SnCdLi (P63/mmc) was studied in PET-MAD-S 1.6 (machine-learned potential), where its ΔH_f equals -0.2 eV atom⁻¹.

GeSi5 (Imm2) was studied in DFT-LDA (remark: doubtful: it includes the strain energy of another functional's geometry), where its ΔH_f equals 0.0 eV atom⁻¹.

Ag3As (trisilver arsenide) (P63/mmc) was studied in r2SCAN meta-GGA (remark: doubtful: it includes the strain energy of another functional's geometry), where its ΔH_f equals 0.1 eV atom⁻¹.

Within optB86b-vdW, ordered W0.75Mo0.25Te1.75Se0.25 (Pm) (remark: doubtful: it includes the strain energy of another functional's geometry) is found to have a ΔH_f of -0.1 eV atom⁻¹.

Within SevenNet-l3i5 (machine-learned potential), Co2Mo3Si3 (Cmcm) is found to have a ΔH_f of -0.5 eV atom⁻¹.

Within PBE+D3(BJ), ordered W0.5Mo0.5HfSe4 (Pmm2) is found to have a ΔH_f of -0.8 eV atom⁻¹.

Within DFT (PBE), AgLi (R-3m) is found to have a ΔH_f of -0.2 eV atom⁻¹.

Within DFT (PBEsol), B20 PtAl (P213) (remark: doubtful: it includes the strain energy of another functional's geometry) is found to have a ΔH_f of -1.0 eV atom⁻¹. In experiments on it, the formation enthalpy is -199.9 kJ/mol (quoted from the de Boer and Pretorius compilations).

ordered Al0.5In0.5B5As6 (Cm) was studied in PET-OMat-S (machine-learned potential), where its ΔH_f equals 0.1 eV atom⁻¹.

Within MACE-MPA-0+D3(BJ) (machine-learned potential), a sheet of Ge6As5P is found to have a ΔH_f of 0.1 eV atom⁻¹.

ordered Hf0.25Zr0.25Ti0.5GeSi (C2) was studied in LAK (remark: doubtful: it includes the strain energy of another functional's geometry), where its ΔH_f equals -0.3 eV atom⁻¹.

Within PBE+D3(BJ), InBi2SbTe6 (Cm) is found to have a ΔH_f of -0.2 eV atom⁻¹.